InBPAs (Pmm2, no. 25) was studied in PBEsol (remark: without LO-TO splitting), where its maximum zone-center phonon frequency (no LO-TO splitting) equals 602 1/cm.
ordered In$_{0.5}$Ga$_{0.5}$P$_{0.5}$As$_{0.5}$ (P3m1, no. 156) (+1.6% biaxial strain parallel to (10$\bar{1}$0)) was studied in GFN1-xTB (tight binding) (remark: without LO-TO splitting), where its maximum zone-center phonon frequency (no LO-TO splitting) equals 363 1/cm.
ordered Sn$_{0.5}$Si$_{0.125}$Ge$_{0.375}$ (R3m, no. 160) was studied in LDA (remark: without LO-TO splitting), where its maximum zone-center phonon frequency (no LO-TO splitting) equals 336 1/cm.
LiIrTe2 (P-3m1) was studied in BLYP (remark: without LO-TO splitting), where its maximum zone-center phonon frequency (no LO-TO splitting) equals 194 1/cm.
the indium copper antimonide InCuSb$_{2}$ (Cmmm, no. 65) was studied in r²SCAN (remark: without LO-TO splitting), where its maximum zone-center phonon frequency (no LO-TO splitting) equals 213 1/cm.
the yttrium scandium oxide YScO$_{3}$ (Imma, no. 74) was studied in r²SCAN (remark: without LO-TO splitting), where its maximum zone-center phonon frequency (no LO-TO splitting) equals 704 1/cm.
the scandium silver carbide Sc$_{2}$Ag$_{2}$C (R$\bar{3}$m, no. 166) was studied in PBEsol (remark: without LO-TO splitting), where its maximum zone-center phonon frequency (no LO-TO splitting) equals 514 1/cm.
Within r²SCAN, NiPtBr6 (R-3) (remark: not the ground state; without LO-TO splitting) is found to have a maximum zone-center phonon frequency (no LO-TO splitting) of 214 1/cm.
Cd2Zn4S3Te3 (P3m1) was studied in SG4 (remark: without LO-TO splitting), where its maximum zone-center phonon frequency (no LO-TO splitting) equals 321 1/cm.
ordered Hf$_{0.5}$Ti$_{0.5}$SeTe (P2/m, no. 10) was studied in optB88-vdW (remark: without LO-TO splitting), where its maximum zone-center phonon frequency (no LO-TO splitting) equals 232 1/cm.
In4NP2As (R3m) was studied in PBEsol (remark: without LO-TO splitting), where its maximum zone-center phonon frequency (no LO-TO splitting) equals 488 1/cm.
SnGe4C (P3m1) was studied in HSE06 (remark: without LO-TO splitting), where its maximum zone-center phonon frequency (no LO-TO splitting) equals 635 1/cm.
VRu2Hg (Fm-3m) (at 10 GPa) was studied in LDA (remark: without LO-TO splitting), where its maximum zone-center phonon frequency (no LO-TO splitting) equals 227 1/cm.
intermetallic Hf$_{3}$Mo (Immm, no. 71) (in the unit cell of Ti$_{3}$Mo) was studied in HSE06 (remark: without LO-TO splitting), where its maximum zone-center phonon frequency (no LO-TO splitting) equals 235 1/cm.
CaAg5 (P6/mmm) was studied in PBEsol (remark: without LO-TO splitting), where its maximum zone-center phonon frequency (no LO-TO splitting) equals 225 1/cm.
the palladium gallium fluoride PdGa$_{2}$F$_{6}$ (Fm$\bar{3}$m, no. 225) was studied in LDA (remark: without LO-TO splitting), where its maximum zone-center phonon frequency (no LO-TO splitting) equals 597 1/cm.
intermetallic AuAg$_{4}$ (I4/m, no. 87) (at p = 10 GPa) was studied in PBEsol (remark: without LO-TO splitting), where its maximum zone-center phonon frequency (no LO-TO splitting) equals 188 1/cm.
TiPd2 (I4/mmm) (+3% uniaxial strain along [100], other dimensions held) was studied in r²SCAN (remark: without LO-TO splitting), where its maximum zone-center phonon frequency (no LO-TO splitting) equals 202 1/cm.
1T-TiS2 (P-3m1) (+2.4% shear strain between [1-100] and [11-20]) was studied in LDA (remark: without LO-TO splitting), where its maximum zone-center phonon frequency (no LO-TO splitting) equals 385 1/cm.
intermetallic TaFeIr$_{2}$ (I$\bar{4}$m2, no. 119) was studied in PBEsol (remark: not the ground state; without LO-TO splitting), where its maximum zone-center phonon frequency (no LO-TO splitting) equals 199 1/cm.
When InN (F-43m) is measured, the highest zone-centre phonon is 457 cm⁻¹ (film, Raman scattering). Within GFN1-xTB (tight binding), rocksalt InN (remark: without LO-TO splitting) is found to have a maximum zone-center phonon frequency (no LO-TO splitting) of 257 1/cm.
intermetallic BaCdIn$_{3}$ (I$\bar{4}$m2, no. 119) (uniaxially strained by +2% along [100], zero transverse strain) was studied in PBEsol (remark: without LO-TO splitting), where its maximum zone-center phonon frequency (no LO-TO splitting) equals 156 1/cm.
ordered WS$_{1.25}$Se$_{0.75}$ (P3m1, no. 156) (at p = 1 GPa) was studied in GFN1-xTB (tight binding) (remark: without LO-TO splitting), where its maximum zone-center phonon frequency (no LO-TO splitting) equals 448 1/cm.
Within rVV10, ordered Hf$_{0.8}$Ti$_{0.2}$S$_{1.2}$Se$_{0.8}$ (P3m1, no. 156) (uniaxially strained by +1% along [1$\bar{1}$00], zero transverse strain) (remark: without LO-TO splitting) is found to have a maximum zone-center phonon frequency (no LO-TO splitting) of 313 1/cm.